Calculated properties

When the neutral Ti self-interstitial (Ti$_{i}$) in titanium dibromide (TiBr$_2$) [#12] (calculated in a cell of 36 atoms) is calculated with HSE06+D3(BJ) (remark: doubtful: the cells may be in different spin or electronic states, so their differences needn't come from the stated change), the theoretical largest eigenvalue gap in the neighborhood of the Fermi level is 0.955 eV.
When a neutral interstitial O atom (O$_{i}$) in Hf2 Pt2 S3 Se5 [#156] (calculated in a cell of 48 atoms) is calculated with r²SCAN+D3(BJ), the theoretical largest eigenvalue gap in the neighborhood of the Fermi level is 0.597 eV and the theoretical gap between the highest occupied and lowest unoccupied levels is 0.597 eV.
We ran SCAN0 on a neutral K-on-Rb antisite in Rb2K2OBr2 [I4/mmm] (35-atom cell) and found that its theoretical largest eigenvalue gap in the neighborhood of the Fermi level is 3.003 eV and its theoretical gap between the highest occupied and lowest unoccupied levels is 3.003 eV.
Measurements on AgAlSe2 (I-42d) find a band gap of 2.55 eV. When silver aluminum selenide (AgAlSe$_2$) [#156] is calculated with DFT-LDA, the theoretical largest eigenvalue gap in the neighborhood of the Fermi level is 0.689 eV and the theoretical gap between the highest occupied and lowest unoccupied levels is 0.689 eV.
We ran r²SCAN on Ag-site Cd (Cd$_{Ag}$) in Ag1 La2 O1 P2 [#12] (sublattice concentration 1/6) and found that its theoretical largest eigenvalue gap in the neighborhood of the Fermi level is 0.385 eV and its theoretical gap between the highest occupied and lowest unoccupied levels is 0.000 eV.
We ran HSE12s on Fe1 K3 O2 [#92] and found that its theoretical largest eigenvalue gap in the neighborhood of the Fermi level is 2.225 eV, its theoretical gap between the highest occupied and lowest unoccupied levels is 2.225 eV and its maximum local spin moment is 2.829 Bohr magnetons.
In experiments on Ga2 Mn2 S5 (P-3m1), the band gap is 1.58 eV (powder, diffuse reflectance). When Ga2 Mn2 S5 [#164] is calculated with r²SCAN+rVV10 (remark: not the ground state), the theoretical largest eigenvalue gap in the neighborhood of the Fermi level is 0.236 eV and the theoretical gap between the highest occupied and lowest unoccupied levels is 0.236 eV.
When Sb-site Sn (Sn$_{Sb}$) in O4 Sb1 Sc1 [#109] (sublattice concentration 1/4) is calculated with DD-RSH-CAM (remark: doubtful), the theoretical largest eigenvalue gap in the neighborhood of the Fermi level is 2.062 eV.